DFT results

formula & space group & system & functional & remark & result & lab value \\
\hline
CuBe$_2$GaS$_4$ & I-4 & temperature: 300, bands: hse06, carriers: holes, doping: 19 & AMSET (r2SCAN's bands fitted to HSE06's, with spin-orbit coupling) & - & μ$_p$ at 300 K from AMSET 43 cm²/(V s); μ$_h$ (AMSET, 300 K, second-best axis) 44 cm²/(V s); polar optical phonon (POP) fraction of intrinsic hole scattering at 300 K 92 %; hole POP scattering rate at 300 K (undoped crystal) 40.7 per ps; AMSET carrier mobility at a p-type doping level of 10¹⁹ cm⁻³ and T = 300 K 25 cm²/(V s); hole conductivity σ$_p$ from AMSET (10¹⁹ holes/cm³, 300 K) 40 S/cm & - \\
HfAsI & P2$_1$/m & ISPIN = 1 & r2SCAN+D4 & - & cell volume per atom 30.6 Å³/atom & - \\
ordered Zr$_{0.5}$Ti$_{0.5}$O$_2$ & P2/c & - & DFT (r2SCAN) & - & calculated band-gap energy 3.49 eV & Zr0.5Ti0.5O2 (alloy, Pbcn): band gap 3.65 eV (diffuse reflectance at room temperature) \\
CrThGeO7 & R3m & - & DFT (r2SCAN) & without LO-TO splitting & highest optical phonon frequency at Γ 1003 1/cm & - \\
Y$_2$Ti$_3$MoO$_{12}$ & P2$_1$ & - & DFT (r2SCAN) & - & cell volume per atom 11.4 Å³/atom & - \\
ThOs$_3$C & Pm-3m & - & DFT (PBEsol) & - & room-temperature resistivity 13.2 μΩ-cm & - \\
chalcopyrite AgInSe$_2$ & - & - & r2SCAN+rVV10 & - & ρ 5.72 g/cc; formation energy with respect to competing phases -18 meV atom⁻¹; cohesive energy 3.30 eV atom⁻¹ & density 5.81 g/cm³ (chalcopyrite, X-ray), cohesive energy 3.122 eV per atom (heat of atomization) \\
Y$_2$TlC & P6$_3$/mmc & - & r2SCAN+rVV10, for the best-conducting or the mean polarisation & - & lowest plasmon excitation energy (polarization-averaged or polarized along the best-conducting direction) 12.66 eV & - \\
NaCuZrSe3 & Pnma & - & hybrid DFT (HSE06) & - & magnetic moment 0.00 μ_B/atom & - \\
Ba$_2$YAuPb$_2$ & P-4m2 & - & r2SCAN with spin-orbit coupling & - & E$_g$ (r2SCAN+SOC) 0.00 eV & - \\
CuAuTe & Cmcm & - & r2SCAN+rVV10 & - & ΔE$_f$ 0.05 eV atom⁻¹ & - \\
ScI$_3$ & P6$_3$/mmc & - & hybrid DFT (HSE06) & - & calculated smallest direct gap 2.44 eV & - \\
RbMgHF$_2$ & P6$_3$/mmc & - & r2SCAN+rVV10 & - & cell volume per atom 13.8 Å³/atom & - \\
Sr$_2$LaSbO$_6$ & P2$_1$/c & - & DFT (r2SCAN) & - & ρ 5.85 g/cc; formation energy with respect to competing phases -5 meV atom⁻¹; cohesive energy 5.56 eV atom⁻¹ & Sr2LaSbO6 (cubic, Fm-3m): density 5.91 g/cm³ \\
Pt$_4$Al$_5$Si$_3$ & I-42m & - & DFT (r2SCAN) & - & magnetic moment 0.00 μ_B/atom & - \\
Tl$_2$GeF$_6$ & Fm-3m & - & r2SCAN+rVV10 & - & ΔE$_f$ -2.48 eV atom⁻¹ & - \\
TlTaO$_3$ & P4/nmm & - & DFT (r2SCAN) & - & ΔE$_f$ -2.38 eV atom⁻¹ & - \\
KLi$_2$BN$_2$ & I4/mmm & - & DFT (r2SCAN) & - & ρ 2.16 g/cc; formation energy with respect to competing phases -48 meV atom⁻¹ & - \\
ScMo$_2$AlC$_2$ & P6$_3$/mmc & - & DFT (r2SCAN) & - & calculated band-gap energy 0.00 eV & - \\
SrPoF6 & R-3 & - & DFT (PBEsol) & - & ρ 6.14 g/cc & - \\
NaRhH3 & Pm-3m & - & DFT (r2SCAN) & - & minimum over directions of the r2SCAN phonon-limited resistivity ρ at 300 K 1.19 μΩ-cm; resistivity ratio of the least conductive to the most conductive direction at the r2SCAN level 1; Ziman resistivity ρ$_e$-ph at T = 77 K (r²SCAN) 0.06 μΩ-cm; phonon-limited TCR at 300 K 0.82 % per K; r2SCAN Drude scattering time τ at 300 K 103.3 fs; ħω_p (r²SCAN) 6.31 eV & - \\
CsBiO$_2$ & C2/c & - & DFT (r2SCAN) & - & maximum eigenvalue of the hole effective-mass tensor 12.628 m_0; energy separation between the highest and second-highest valence bands at the VBM k-point 0.85 eV & - \\
YRu$_3$B$_2$ & P6/mmm & - & linear response in r2SCAN & - & electron-phonon coupling constant λ (r2SCAN) 0.66 & electron–phonon coupling constant 0.35 (polycrystal, by McMillan's formula, inverted McMillan formula) \\
Pd$_3$CdPbS$_2$ & R-3m & - & DFT (r2SCAN) & - & magnetic moment 0.00 μ_B/atom & - \\
AgBi2S3Cl & P21/m & - & DFT (r2SCAN) & - & high-frequency dielectric constant ε$_∞$ 10.66 & - \\
Cs3S4I9 & P2 & gap: HSE06, wavelength: 589, thickness: 500 & an independent-particle absorption spectrum (r2SCAN+rVV10, shifted to HSE06's gap) & - & calculated absorption onset relative to the band gap 0.02 eV; n at 589 nm 2.40; Δn(589 nm) 0.896 & - \\
Li$_2$NiTiO$_4$ & P2/c & - & r2SCAN+U & - & cell volume per atom 8.8 Å³/atom & - \\
Ra$_2$IBrF$_2$ & P4/nmm & - & hybrid DFT (HSE06) & - & calculated band-gap energy 5.05 eV & - \\
Zr5TiTe2 & C2 & - & DFT (r2SCAN) & - & calculated band-gap energy 0.00 eV & - \\
AlPS$_4$ & I-4 & - & optB86b-vdW & - & ρ 2.34 g/cc; formation energy with respect to competing phases -4 meV atom⁻¹ & - \\
Ti$_5$CuAlC$_3$ & R3m & - & DFT (r2SCAN) & - & magnetic moment 0.07 μ_B/atom & - \\
LiBeAs & P4/nmm & temperature: 300, grain: 50 & DFT (r2SCAN) & - & largest principal value of the r2SCAN BTE lattice thermal conductivity tensor at 300 K 10.53 W/(m K); Tr(κ$_L$)/3 of the isotopically pure material at 300 K (BTE, r2SCAN functional) 8.65 W/(m K); relative weight of four-phonon processes in the scattering of heat-conducting phonons at 300 K (r2SCAN Boltzmann transport) 9 %; r2SCAN BTE mean free path Λ$_{50}$ at 50% thermal conductivity accumulation at 300 K 19.2 nm; r2SCAN phonon thermal conductivity in the a direction at 300 K from Boltzmann transport theory 10.53 W/(m K); lattice thermal cond. κ$_{latt}$ ∥ b (T = 300 K, r2SCAN, Boltzmann eq.) 10.53 W/(m K) & - \\